Calculated properties

| Compound | Symmetry | Functional | Average volume per atom [A^3/atom] | expt. |
|---|---|---|---|---|
| moissanite-6H (SiC) | - | Vashishta (force field) | 10.3 | volume 10.36 Å³/atom (6-layer polytype, diffraction) |
| AlB₆As₇ | No. 42 | PBE+D3(BJ) | 18.6 | - |